- ZrNb2Al [P4/mmm]: DFT-PBEsol (remark: without LO-TO splitting) highest zone-center phonon 306 cm⁻¹
- Al4NPAs2 [P-42m], -1% (001) biaxial strain: DFT (LDA) density of states within about 0.2 eV of the Fermi level 0.041 states/eV per atom
- B1 TiC, uniaxial strain ∥ [111]: -1%: GFN1-xTB (tight binding) volume 9.8 Å³ per atom; vs experiment: unstrained TiC (Fm-3m): volume 10.13 Å³/atom (diffraction)
- Sc3Cu2Zn [P4/mmm]: DFT-HSE06 lowest optical phonon at the zone centre (negative if imaginary) 104.4 cm⁻¹
- RbKAuP [Ama2]: MACE-MPA-0 (machine-learned potential) (remark: doubtful: it relaxed to a cell whose proportions differ from the given one's by over 8%) formation energy -0.48 eV per atom
- CuZnI3Br [P1]: r2SCAN+D3(BJ) lowest optical phonon at the zone centre (negative if imaginary) 42.93 cm⁻¹
- FeNi2Cu [P4/mmm]: DFT-r2SCAN formation energy -0.02 eV per atom
- PbSi3CGe3 [Amm2]: DFT (LDA) volume 18.6 Å³ per atom
- Sn2Sb2Te5 [P-3m1]: rVV10 volume 34.0 Å³ per atom
- Sn5Si2C [P3m1]: PET-OMAD-S (machine-learned potential) (remark: without LO-TO splitting) highest zone-center phonon 680 cm⁻¹
- CsNaIn2Si2 [P4mm]: PET-MAD-S 1.6 (machine-learned potential) volume 30.7 Å³ per atom
- HfSnS2Se2 [P-1]: rev-vdW-DF2 density of states within about 0.4 eV of the Fermi level 0.190 states/eV per atom
- NbOsP [F-43m]: PBEsol+DMFT largest lasting moment of a d shell in the paramagnet 0.000 μB, largest instantaneous moment of a d shell 1.640 μB
- PbTe [P63/mmc]: DFT-PBEsol lattice constant a 4.469 Å, lattice constant c 7.850 Å, density 8.188 g/cm³, mean distance to the nearest neighbour 3.242 Å; vs experiment: PbTe (cubic, Fm-3m): density 8.164 g/cm³ (298 K)
- NaRhS2 [R-3m]: TM calculated band gap 1.01 eV
- CuInSe2 [P3m1]: DFT-r2SCAN bulk modulus 57 GPa; vs experiment: CuInSe2 (chalcopyrite, I-42d): bulk modulus 62 GPa
- tetradymite-type Sb2SeTe2, at 3 GPa: r2SCAN+D3(BJ) volume 28.7 Å³ per atom; vs experiment: Sb2SeTe2 (R-3m) at ambient pressure: volume 30.32 Å³/atom (302 K, diffraction)
- CaAuGe [P63/mmc], on the lattice of CaPtGe: rev-vdW-DF2 calculated band gap 0.00 eV
- CuS [P63mc], -2.4% (0001) biaxial strain: PET-OMat-S (machine-learned potential) (remark: without LO-TO splitting) highest zone-center phonon 317 cm⁻¹; vs experiment: CuS (hexagonal covellite, P63/mmc): highest zone-centre phonon 474.6 cm⁻¹ (powder, nanostructure, Raman spectroscopy)
- CoNiTe2O2 [P4mm], -1.2% (001) biaxial strain: DFT-r2SCAN (remark: doubtful; without LO-TO splitting) highest zone-center phonon 574 cm⁻¹
- LuCuO2 [P63/mmc]: MS0 calculated smallest direct gap 2.897 eV
- Fr4ZnAsP [R3m]: SCAN (remark: doubtful: it includes the strain energy of another functional's geometry) formation energy -0.47 eV per atom
- Ca2Os2Si2C [C2/m]: DFT-PBEsol bulk modulus 111 GPa
- TiAg5 [P4/mmm]: vdW-DF2 volume 19.6 Å³ per atom